compound; symmetry; theory; remark; result; measured
dwornikite (NiSO4·H2O); -; optB88-vdW; -; "a-axis length 6.793 angstrom; cell parameter along the b axis 7.668 angstrom; lattice constant c 7.413 angstrom; angle between the a and c axes 117.19 deg"; a = 6.829, b = 7.605, c = 7.463 Å (monoclinic kieserite type (alpha), single crystal, 293 K, C2/c setting, single-crystal XRD, on the paper's own axes)
spinel ZnCo2O4; -; PBE+U; -; a-axis length 8.159 angstrom; a = 8.06 Å (spinel)
OsSe2; Pa-3; revPBE; -; a-axis length 6.033 angstrom; a = 5.93 Å (C2 (pyrite type))
Pr2Te4O11; C2/c; r2SCAN+D3; -; "a-axis length 12.702 angstrom; cell parameter along the b axis 5.249 angstrom; lattice constant c 16.334 angstrom; angle between the a and c axes 105.98 deg"; -
gamma′-Ni3Al; Pm-3m; PBE; -; a-axis length 3.568 angstrom; a = 3.56 Å
schafarzikite (FeSb2O4); -; HSE06+D3; D3 may have made this false; "a-axis length 8.554 angstrom; lattice constant c 5.856 angstrom"; a = 8.618, c = 5.923 Å (schafarzikite, synthetic)
full-Heusler Co2TiGa; -; r²SCAN; -; a-axis length 5.817 angstrom; a = 5.844 Å (diffraction)
AlB2-type TbB2; -; RPBE; -; "a-axis length 3.327 angstrom; lattice constant c 3.928 angstrom"; a = 3.296, c = 3.889 Å (diffraction)
claudetite (As2O3); P21/c; r²SCAN; -; "a-axis length 4.581 angstrom; cell parameter along the b axis 13.176 angstrom; lattice constant c 6.826 angstrom; angle between the a and c axes 127.69 deg"; a = 4.546, b = 13.001 Å (X-ray diffraction, on the paper's own axes)
ZrSe3; P21/m; r2SCAN+D3; -; "a-axis length 5.429 angstrom; cell parameter along the b axis 3.759 angstrom; lattice constant c 9.479 angstrom; angle between the a and c axes 97.48 deg"; a = 5.411, b = 3.749, c = 9.44 Å (on the paper's own axes)
hexagonal perovskite Ba5Nb4O15; -; optB88-vdW; -; "a-axis length 5.824 angstrom; lattice constant c 11.825 angstrom"; a = 5.79, c = 11.75 Å (Ba5Ta4O15 type)
Y3Fe5O12; Ia-3d; r2SCAN+U; -; a-axis length 12.394 angstrom; a = 12.38 Å (garnet, undoped)
H4B2O4; P21/c; B3LYP; it relaxed far from the starting structure; "a-axis length 14.751 angstrom; cell parameter along the b axis 7.714 angstrom; lattice constant c 13.317 angstrom; angle between the a and c axes 148.63 deg"; -
Y2Mo4O15; P21/c; vdW-DF2; -; "a-axis length 7.056 angstrom; cell parameter along the b axis 9.774 angstrom; lattice constant c 10.775 angstrom; angle between the a and c axes 105.35 deg"; a = 6.811, b = 9.583, c = 10.512 Å (monoclinic, single crystal, 293 K, single-crystal X-ray diffraction, on the paper's own axes)
lead chlorapatite (Pb5(PO4)3Cl); -; PBEsol; -; "a-axis length 9.990 angstrom; lattice constant c 7.276 angstrom"; a = 10.002, c = 7.341 Å (diffraction)
A15 Mo3Si; Pm-3n; optB86b-vdW; -; a-axis length 4.888 angstrom; a = 4.89 Å